- Ga₂InP₂Sb(010) slab [Cm, monoclinic], 4.1 Å thick film: DFT-HSE06 computed electronic band gap 2.31 eV
- GeSi₃C(112̄0) slab [R3̄m, rhombohedral], 7.2 Å thick film: DFT (LDA) computed electronic band gap 0.00 eV
- Ga₂BaGe₂(101̄1) slab [P3̄m1, trigonal], 13.4 Å thick film: DFT-PBEsol computed electronic band gap 0.00 eV
- Zn₂CoSc₃(110) slab [P4/mmm, tetragonal], 6.8 Å thick film: DFT-PBEsol computed electronic band gap 0.00 eV
- Sc₆Sb₅Se(010) slab [C2/m, monoclinic], 18.3 Å thick film: DFT-HSE06 computed electronic band gap 0.00 eV
- AgSb₃(112̄0) slab [R3̄m, rhombohedral], 12.6 Å thick film: DFT-r2SCAN computed electronic band gap 0.00 eV
- Mo2RhNi [Pmmm], (110) surface, 4.4 Å film: DFT-HSE06 computed electronic band gap 0.00 eV
- KCl (potassium chloride): DFT (LDA) computed electronic band gap 5.11 eV [expt.: band gap 8.5 eV (rock-salt, approximate)]
- AlGa₄P₄As [I4̄m2, tetragonal]: HSE12 computed electronic band gap 2.37 eV
- Pb5S2Se3 [Immm]: DFT-HSE06 computed electronic band gap 0.80 eV
- V2Mo [I4/mmm], (110) surface, 6.4 Å film: mBEEF computed electronic band gap 0.00 eV
- ZnSe (zinc selenide) [Pmmn, orthorhombic]: HSE03 computed electronic band gap 2.12 eV [expt.: ZnSe (F-43m): band gap 2.58 eV (298 K)]
- CdO (cadmium oxide) [Pm3̄n, cubic], (111) surface, 3.6 Å thick film: DFT-HSE06 computed electronic band gap 2.93 eV [expt.: bulk CdO (Fm-3m): optical gap 2.1 eV (mostly optical gaps, may exceed electronic gap)]
- antiperovskite tetramanganese nitride [Pm3̄m, cubic]: DFT-HSE06 computed electronic band gap 0.00 eV
- Ta₃HfC₂ [C2/m, monoclinic]: rev-vdW-DF2 computed electronic band gap 0.00 eV
- AlAu₅ [P6̄2m, hexagonal]: HSE12s computed electronic band gap 0.00 eV
- ZrTa2NbN4 [P4mm]: DFT-r2SCAN computed electronic band gap 0.00 eV
- Al₂Ga₅InAs₈ [C2, monoclinic]: DFT-r2SCAN computed electronic band gap 1.10 eV
- PtScMg(001) slab [Pnma, orthorhombic], 16.5 Å thick film: HISS computed electronic band gap 0.00 eV
- Sn₂Au(001) slab [C2/c, monoclinic], 10.7 Å thick film: HISS computed electronic band gap 0.00 eV [expt.: bulk Sn2Au (Pbca): band gap 0 eV (a metal, no gap)]
- α-lithium aluminate [R3̄m, rhombohedral]: AK13 computed electronic band gap 8.21 eV
- perovskite calcium iridate: DFT-r2SCAN computed electronic band gap 0.00 eV [expt.: CaIrO3 (post-perovskite, Cmcm): band gap 0.34 eV (resistivity)]
- Sb2S3 [P21/c]: r2SCAN+D3(BJ) computed electronic band gap 1.81 eV [expt.: Sb2S3 (Pnma): band gap 1.62 eV]
- alpha-uranium trioxide(101̄0) slab [P3̄m1, trigonal], 19.5 Å thick film: DFT-HSE06 computed electronic band gap 3.03 eV [expt.: UO3 (P-3m1): band gap 2.26 eV (film, UV-vis spectroscopy)]
- CuAu₇Ag₂ [Pm, monoclinic]: DFT-HSE06 computed electronic band gap 0.00 eV
- IrZr₃(100) slab [I4̄2m, tetragonal], 13.3 Å thick film: DFT-HSE06 computed electronic band gap 0.00 eV [expt.: bulk IrZr3 (I-42m): band gap 0 eV (a metal, no gap)]
- PdAgZn2 [Fm-3m], (110) surface, 6.5 Å film: HISS computed electronic band gap 0.00 eV
- Pt₂LaMg₂(100) slab [I4/mmm, tetragonal], 8.1 Å thick film: DFT (LDA) computed electronic band gap 0.00 eV
- BaCaC2O6 [P21/m]: DFT-HSE06 computed electronic band gap 6.72 eV
- ScIn2Ga4AlAs8 [Pm]: DFT-HSE06 computed electronic band gap 0.90 eV
- HfZrTa2Si2, (100) film, about 8 Å thick, with Ti for the outermost Ta: vdW-DF-cx computed electronic band gap 0.00 eV
- Pd₂RbCs₃H₈ [P4̄, tetragonal]: DFT-HSE06 computed electronic band gap 4.22 eV